Simulation summary

With PBEsol+DMFT, we obtain for the Fe-Rh-Ga compound Fe4RhGa5 (#123) a theoretical energy gap of 0.00 eV.
Calculations on 2H-WTe2 (P = 3 GPa) with DD-RSH-CAM yield a theoretical energy gap of 1.00 eV. When WTe2 (6-layer polytype, Pmn21) is measured, the band gap is 0.03 eV (film, doped, 2 layers, 10 K, ARPES).
Calculations on In2Fe2SbTe3 (#44) with DFT-HSE06 yield a theoretical energy gap of 0.00 eV.
With DFT (LDA), we obtain for BaCdSeTe (R3m) (on the lattice of BaSrSeTe) a theoretical energy gap of 0.81 eV.
With DFT-PBEsol, we obtain for Ti4Ru6Bi2SbAs (#8) (-1% biaxial strain parallel to (001)) a theoretical energy gap of 0.15 eV.
Calculations on RbRuS2 (rubidium ruthenium sulfide) (#15) (P = 1.5 GPa) with PBEsol+DMFT yield a theoretical energy gap of 0.00 eV.
Calculations on PbCdZn2Se4 (P3m1) with TASK yield a theoretical energy gap of 2.04 eV.
With DD-r2SCANH, we obtain for chalcopyrite CuAlSe2 (#122) (-1.5% biaxial strain parallel to (100)) a theoretical energy gap of 2.42 eV. In the lab, unstrained CuAlSe2 (chalcopyrite, I-42d) shows a band gap of 2.67 eV.
Calculations on the Ti-V-Rh compound TiVRh (#13) (+3% biaxial strain parallel to (001)) with DFT-HSE06 yield a theoretical energy gap of 0.00 eV.
With DFT-r2SCAN, we obtain for Ba2IrO4 (I4/mmm) a theoretical energy gap of 0.00 eV. As measured, Ba2IrO4 (I4/mmm) has a band gap of 0.11 eV (film, 295 K, optical absorption edge).
Calculations on Hf2TaZrS8 (P3m1) with vdW-DF-C09 yield a theoretical energy gap of 0.00 eV.
Calculations on Ba4Au2BiP (barium gold bismuth phosphide) (#47) (applied [001]–[010] shear of +1.12%) with HLE17 yield a theoretical energy gap of 0.44 eV.
Calculations on C12H14N4O6Hg (#2) with evGW0@r2SCAN yield a theoretical energy gap of 5.07 eV.
With r2SCAN-L, we obtain for La2Ni4GaSi3 (P-4m2) a theoretical energy gap of 0.00 eV.
With rSCAN, we obtain for Mn2RuGaN (manganese ruthenium gallium nitride) (#123) a theoretical energy gap of 0.00 eV.
Calculations on RbAgPtF6 (rubidium silver platinum fluoride) (#149) with DFT-HSE06 yield a theoretical energy gap of 4.07 eV.